DFT results

Task: estimate the DFT (PBEsol) result for LaCoGe (P4/nmm) (on the lattice of LaCoSi).
Answer: magnetization M 0.1 Bohr magnetons per atom

Q: What does r2SCAN+D3(BJ) give for cubic TaTe2 (Pa-3)?
A: The density is 9.137 g/cm³, the average distance from each atom to its closest neighbor is 2.801 Å, the unit-cell edge length a is 6.819 Å and the min. NN distance for Ta is 2.801 Å.
In the lab, TaTe2 (C2/m) shows a density of 9.4 g/cm³.

Q: What does DFT (PBEsol) give for orthorhombic AuS3Ta (Cmcm)?
A: The V/N is 18 Å³ per atom.

Task: estimate the DFT (PBEsol) result for hexagonal FeIn5Y3 (P-62m) (remark: not the ground state).
Answer: ΔHf -0.4 eV/atom

Q: What does MACE-MPA-0 (machine-learned potential) give for trigonal AsPd2Te3 (P-3m1)?
A: The ΔHf is -0.3 eV/atom.

Q: What does WC give for orthorhombic ordered Cd0.75Hg0.25S0.5Te0.5 (Pmm2) (remark: doubtful: the gap is so narrow that the bands may be crossed or inverted)?
A: The calculated minimum vertical band gap is 0.109 eV.

Q: What does optB86b-vdW give for cubic AgAlHfPd (P-43m)?
A: The calculated energy gap is 0.0 eV.

Q: What does HSE06@PBE give for orthorhombic O3Sb2 (Pccn) (-1.5% [001] uniaxial strain)?
A: The calculated energy gap is 2.8 eV.
In the lab, O3Sb2 (Pccn) shows an optical gap of 3.32 eV (taking the transition as direct, at an unstated temperature, by diffuse reflectance, on a powder).